Within HSE, Ag2Cu2TiS4 in #121 is found to have an electronic part of the relative permittivity (εel) of 6.42, a real part of the refractive index of 2.53, a linear birefringence of 0.059, a normal-incidence reflectance below the band gap of 0.188 and an αel of 27.5 Å³ per formula unit.

Within r²SCAN, NaY(BH4)4 (sodium yttrium borohydride) in #63 (remark: has imaginary modes) is found to have an electronic part of the relative permittivity (εel) of 2.38, a real part of the refractive index of 1.54, a linear birefringence of 0.010, a normal-incidence reflectance below the band gap of 0.046, an αel of 17.4 Å³ per formula unit and a highest infrared-active longitudinal optical mode frequency of 2589 cm^-1.

Within HSE, CdSiN2 in #122 is found to have an electronic part of the relative permittivity (εel) of 5.11, a real part of the refractive index of 2.26, a linear birefringence of 0.057, a normal-incidence reflectance below the band gap of 0.149 and an αel of 6.49 Å³ per formula unit.

Within HSE, wurtsalt ZnZrN2 is found to have an electronic part of the relative permittivity (εel) of 7.20, a real part of the refractive index of 2.68, a linear birefringence of 0.275, a normal-incidence reflectance below the band gap of 0.209 and an αel of 7.90 Å³ per formula unit.

Na4UO5 in I4/m was studied in r²SCAN, where its electronic part of the relative permittivity (εel) equals 3.32, its ionic part of the relative permittivity equals 7.41, its real part of the refractive index equals 1.82, its linear birefringence equals 0.089, its normal-incidence reflectance below the band gap equals 0.085 and its αel equals 13.5 Å³ per formula unit.

Within HSE, AlPO4 (aluminum phosphate) in #82 is found to have an electronic part of the relative permittivity (εel) of 2.06, a real part of the refractive index of 1.43, a linear birefringence of 0.003, a normal-incidence reflectance below the band gap of 0.032 and an αel of 5.75 Å³ per formula unit. When AlPO4 (P3221) is measured, the electronic permittivity is 2.32 (in the basal plane, optical value quoted from Weber's handbook). When AlPO4 (berlinite) is measured, the refractive index is 1.529 (at 589 nm, single tabulated index).

MgZn2As2 in #164 was studied in HSE, where its electronic part of the relative permittivity (εel) equals 12.1, its real part of the refractive index equals 3.48, its linear birefringence equals 0.001, its normal-incidence reflectance below the band gap equals 0.306 and its αel equals 17.9 Å³ per formula unit.

Within r²SCAN, RbLuO2 in R-3m is found to have an electronic part of the relative permittivity (εel) of 3.54, an ionic part of the relative permittivity of 10.8, a real part of the refractive index of 1.88, a linear birefringence of 0.102, a normal-incidence reflectance below the band gap of 0.094 and an αel of 7.11 Å³ per formula unit.

Within HSE, orthorhombic chromium vanadate is found to have an electronic part of the relative permittivity (εel) of 4.61, a real part of the refractive index of 2.15, a linear birefringence of 0.071, a normal-incidence reflectance below the band gap of 0.133 and an αel of 9.01 Å³ per formula unit.

Ba2ZnO3 in #15 was studied in HSE, where its electronic part of the relative permittivity (εel) equals 3.79, its real part of the refractive index equals 1.95, its linear birefringence equals 0.040, its normal-incidence reflectance below the band gap equals 0.103 and its αel equals 12.0 Å³ per formula unit.

VOBr (vanadium(III) oxybromide) in #59 was studied in r2SCAN+U+rVV10 and HSE06, where its electronic part of the relative permittivity (εel) equals 4.32, its ionic part of the relative permittivity equals 4.03, its real part of the refractive index equals 2.08, its linear birefringence equals 0.246, its normal-incidence reflectance below the band gap equals 0.123 and its αel equals 6.78 Å³ per formula unit.

Within r2SCAN and r2SCAN+rVV10, Rb2TeSe4 in #12 is found to have an electronic part of the relative permittivity (εel) of 7.13, an ionic part of the relative permittivity of 7.19, a real part of the refractive index of 2.67, a linear birefringence of 0.561, a normal-incidence reflectance below the band gap of 0.207 and an αel of 35.7 Å³ per formula unit.

LiAlB14 in #74 was studied in r²SCAN, where its electronic part of the relative permittivity (εel) equals 8.14, its real part of the refractive index equals 2.85, its linear birefringence equals 0.070, its normal-incidence reflectance below the band gap equals 0.231, its αel equals 20.6 Å³ per formula unit and its highest infrared-active longitudinal optical mode frequency equals 1065 cm^-1.

Within r2SCAN and r2SCAN+rVV10, BaSrMgAs2 in #36 is found to have an electronic part of the relative permittivity (εel) of 7.75, an ionic part of the relative permittivity of 7.14, a real part of the refractive index of 2.78, a linear birefringence of 0.017, a normal-incidence reflectance below the band gap of 0.222 and an αel of 24.9 Å³ per formula unit.

Within r2SCAN and r2SCAN+rVV10, GaGeAsSe in #156 is found to have an electronic part of the relative permittivity (εel) of 9.14, an ionic part of the relative permittivity of 1.47, a real part of the refractive index of 3.02, a linear birefringence of 0.417, a normal-incidence reflectance below the band gap of 0.253 and an αel of 17.1 Å³ per formula unit.

Ba2NiTeO6 in R-3m was studied in r2SCAN+U and HSE06 (remark: has imaginary modes), where its electronic part of the relative permittivity (εel) equals 3.84, its ionic part of the relative permittivity equals 12.6, its real part of the refractive index equals 1.96, its linear birefringence equals 0.047, its normal-incidence reflectance below the band gap equals 0.105 and its αel equals 16.2 Å³ per formula unit.

Ca3Al2Si3O12 garnet was studied in r²SCAN, where its electronic part of the relative permittivity (εel) equals 3.05, its ionic part of the relative permittivity equals 5.58, its real part of the refractive index equals 1.75, its linear birefringence equals 0.000, its normal-incidence reflectance below the band gap equals 0.074 and its αel equals 20.2 Å³ per formula unit. When it is measured, the refractive index is 1.735 (grossular, at 589 nm).

SrBi2O6 in #162 was studied in r²SCAN, where its electronic part of the relative permittivity (εel) equals 4.05, its ionic part of the relative permittivity equals 6.79, its real part of the refractive index equals 2.01, its linear birefringence equals 0.319, its normal-incidence reflectance below the band gap equals 0.113 and its αel equals 17.4 Å³ per formula unit.

Within HSE, KV(SO4)2 in C2/m is found to have an electronic part of the relative permittivity (εel) of 2.59, a real part of the refractive index of 1.61, a linear birefringence of 0.103, a normal-incidence reflectance below the band gap of 0.055 and an αel of 13.7 Å³ per formula unit.

CaPtP2O7 in Imma was studied in r²SCAN, where its electronic part of the relative permittivity (εel) equals 3.55, its ionic part of the relative permittivity equals 5.80, its real part of the refractive index equals 1.89, its linear birefringence equals 0.282, its normal-incidence reflectance below the band gap equals 0.094 and its αel equals 15.3 Å³ per formula unit.

TlAlSiO4 in #62 was studied in r²SCAN, where its electronic part of the relative permittivity (εel) equals 3.13, its real part of the refractive index equals 1.77, its linear birefringence equals 0.031, its normal-incidence reflectance below the band gap equals 0.077, its αel equals 10.5 Å³ per formula unit and its highest infrared-active longitudinal optical mode frequency equals 1196 cm^-1. Experiment gives TlAlSiO4 (phase not stated) a refractive index of 1.755 (at 589 nm, least principal value).

Within HSE, lanthanum orthoferrite (LaFeO3) is found to have an electronic part of the relative permittivity (εel) of 5.23, a real part of the refractive index of 2.29, a linear birefringence of 0.031, a normal-incidence reflectance below the band gap of 0.153 and an αel of 8.53 Å³ per formula unit.

Within r²SCAN, K2TeOF4 in #63 (remark: has imaginary modes) is found to have an electronic part of the relative permittivity (εel) of 2.31, a real part of the refractive index of 1.52, a linear birefringence of 0.039, a normal-incidence reflectance below the band gap of 0.042, an αel of 10.1 Å³ per formula unit and a highest infrared-active longitudinal optical mode frequency of 878 cm^-1.

Gd3MgAlS7 in P63 was studied in r2SCAN and HSE06, where its electronic part of the relative permittivity (εel) equals 5.95, its ionic part of the relative permittivity equals 9.30, its real part of the refractive index equals 2.44, its linear birefringence equals 0.009, its normal-incidence reflectance below the band gap equals 0.175 and its αel equals 38.0 Å³ per formula unit.